First-principles data

| Formula | Symmetry | System | measured | Theory | Result |
|---|---|---|---|---|---|
| Pb2GeSiO8 | Cmm2 | - | - | DFT-PBEsol | lattice constant a 6.527 Å; lattice constant b 6.553 Å; lattice constant c 6.238 Å; density 8.005 g/cm³; mean distance to the nearest neighbour 1.892 Å |
| La2O2Se | P-3m1 | -2% biaxial strain in the (0001) plane | unstrained La2O2Se (P-3m1): a = 4.07, c = 7.124 Å (diffraction) | DFT-PBE | lattice constant a 4.016 Å; lattice constant c 7.301 Å; density 6.330 g/cm³; mean distance to the nearest neighbour 2.551 Å; shortest distance from La to its first shell of neighbours 2.407 Å; longest distance from La to its first shell of neighbours 2.456 Å |
| tin molybdenum sulfide SnMoS4 | Imma | - | - | DFT-PBEsol | lattice constant a 6.546 Å; lattice constant b 7.549 Å; lattice constant c 10.61 Å; density 4.345 g/cm³; mean distance to the nearest neighbour 2.427 Å |
| AlB3N3As | P3m1 | - | - | r2SCAN+D3(BJ) | lattice constant a 2.666 Å; lattice constant c 14.31 Å; density 3.325 g/cm³; mean distance to the nearest neighbour 1.755 Å; shortest distance from As to its first shell of neighbours 2.177 Å; longest distance from As to its first shell of neighbours 2.177 Å |
| Ni-Cu-Sn compound Ni3Cu3Sn2 | R3m | under an applied pressure of 6 GPa | - | DFT-r2SCAN | lattice constant a 4.162 Å; lattice constant c 20.48 Å; density 9.796 g/cm³; mean distance to the nearest neighbour 2.528 Å; shortest distance from Cu to its first shell of neighbours 2.514 Å; longest distance from Cu to its first shell of neighbours 2.971 Å |
| KLaHf2O6 | Amm2 | - | - | DFT-r2SCAN | lattice constant a 8.237 Å; lattice constant b 5.768 Å; lattice constant c 5.782 Å; density 7.628 g/cm³; mean distance to the nearest neighbour 2.187 Å |
| SiGe5N8 | Pm | - | - | DFT-r2SCAN | lattice constant a 7.965 Å; lattice constant b 3.052 Å; lattice constant c 7.980 Å; density 4.968 g/cm³; mean distance to the nearest neighbour 1.804 Å; β of the conventional cell 119.9 ° |
| InGa3S4 | P3m1 | +1% biaxial strain in the (0001) plane | - | r2SCAN+D3(BJ) | lattice constant a 3.679 Å; lattice constant c 15.67 Å; density 4.089 g/cm³; mean distance to the nearest neighbour 2.388 Å; shortest distance from Ga to its first shell of neighbours 2.354 Å; longest distance from Ga to its first shell of neighbours 2.615 Å |